* BaAgAu2Zn in I-4m2: r²SCAN+SOC V/N 23.5 Å3/atom
* CsSbO2 in C2/c, #15: DFT-PBEsol V/N 23.3 Å3/atom
* Mg3BN3 in P63/mmc: DFT-r2SCAN wavenumber of the lowest-lying optical phonon at the Brillouin zone centre (negative if imaginary) 53.59 cm^-1
* Zr4FePd in P4/mmm, #123: TM net magnetization 0.16 μB per atom
* PdSeO3 (palladium selenite) in P21/m, #11, (001) plane strained biaxially by -1.6%: rVV10 V/N 15.3 Å3/atom [measured: unstrained PdSeO3 (P21/m): volume 15.14 Å³/atom (193 K, diffraction)]
* ZnCd4S2Se3 in R3m, +2% biaxial strain in the (0001) plane: PET-OMAD-S (machine-learned potential) wavenumber of the lowest-lying optical phonon at the Brillouin zone centre (negative if imaginary) 25.61 cm^-1
* Li2Ge4Sb5As in Cm, #8: DFT-HSE06 V/N 28.0 Å3/atom
* MgLaCoAl2 in P4/mmm, #123: DFT-HSE06 calculated electronic band gap 0.00 eV
* NiCu2In in P4/mmm, #123, at the lattice parameters of NiCu2Al: r²SCAN+rVV10 calculated electronic band gap 0.00 eV
* CsCoS2 in Immm, #71: AM05 net magnetization 0.21 μB per atom
* Mn2CoAl in F-43m, #216, under uniaxial strain of -0.5% in the [001] direction: MACE-MPA-0 (machine-learned potential) wavenumber of the lowest-lying optical phonon at the Brillouin zone centre (negative if imaginary) 165.3 cm^-1
* gamma-indium monoselenide: HSE06+D3 lattice constant a 4.025 angstrom, unit-cell parameter c 25.77 angstrom, crystal density 5.340 g/cc, average nearest-neighbor distance ⟨dNN⟩ 2.639 angstrom, minimum first-shell distance around Se 2.639 angstrom, d_max from Se to its first coordination shell 2.640 angstrom [measured: a = 4, c = 24.946 Å (γ-3R, single crystal), density 5.59 g/cm³ (rhombohedral)]